With optB88-vdW, we obtain for Ti in P6/mmm (+0.75% uniaxial strain along [0001]) a cell volume per atom of 16.9 A^3/atom. Measurements on unstrained Ti (P63/mmc) find a volume of 17.64 Å³/atom (diffraction).
With rSCAN, we obtain for L12 Rh$_{3}$Ti a cell volume per atom of 14.0 A^3/atom. When it is measured, the volume is 13.96 Å³/atom (diffraction).
With PET-OMat-S (machine-learned potential), we obtain for InGa3P3As in P3m1 a cell volume per atom of 23.0 A^3/atom.
Calculations on ZnHgMg$_{2}$Cd$_{2}$S$_{6}$ in Cm, No. 8 with WC yield a cell volume per atom of 23.6 A^3/atom.
Calculations on MoNb$_{2}$Hf in Cmmm, No. 65 with DFT (PBEsol) yield a cell volume per atom of 17.8 A^3/atom.
Calculations on AgLaBaS$_{3}$ in Cmcm, No. 63 with vdW-DF-C09 yield a cell volume per atom of 25.3 A^3/atom.
With MACE-MPA-0+D3(BJ) (machine-learned potential), we obtain for Ca$_{3}$SSe$_{2}$ in P-3m1, No. 164 a cell volume per atom of 24.5 A^3/atom.
Calculations on MgY2ScN in P4/mmm with SevenNet-l3i5 (machine-learned potential) yield a cell volume per atom of 21.7 A^3/atom.
Calculations on GeSi$_{3}$C$_{3}$Sn in Cm, No. 8 (biaxial ε$_{∥}$ = +0.5%, (010) plane) with DFT (PBEsol) yield a cell volume per atom of 13.9 A^3/atom.
Calculations on InKFr$_{2}$H$_{2}$F$_{4}$ in I4/mmm, No. 139 with DFT (PBEsol) yield a cell volume per atom of 19.8 A^3/atom.
With r²SCAN+D3(BJ)-ATM, we obtain for NaAsTi$_{2}$O$_{6}$ in C2/m, No. 12 a cell volume per atom of 13.2 A^3/atom.
With optB88-vdW, we obtain for AlCl3 in R-3 a cell volume per atom of 22.1 A^3/atom. Experiment gives AlCl3 (C2/m) a volume of 22.09 Å³/atom (diffraction).
With Stillinger-Weber (force field), we obtain for wurtzite CdS in P63mc (at 1.5 GPa) a cell volume per atom of 24.2 A^3/atom. Experimentally, CdS (P63mc) at ambient pressure has a volume of 25.12 Å³/atom (diffraction).
Calculations on Mg2ZnO3 in Immm (at 2 GPa) with DFT (PBEsol) yield a cell volume per atom of 9.4 A^3/atom.
Calculations on Zn$_{4}$RhSc in F-43m, No. 216 with DFT (PBEsol) yield a cell volume per atom of 14.1 A^3/atom.
With r2SCAN meta-GGA, we obtain for TlNaSe$_{3}$ in Cm, No. 8 (remark: doubtful: it relaxed to a cell whose proportions differ from the given one's by over 8%) a cell volume per atom of 29.1 A^3/atom.